Simulation summary

orthorhombic tantalum oxide Ta3O8 in Pmma, uniaxial strain ε = -1.5% along [010] by HSEsol -> mean atomic volume 13.0 Å3/atom; vs lab value: unstrained Ta3O8 (Pmma): volume = 13.02 Å³/atom (diffraction)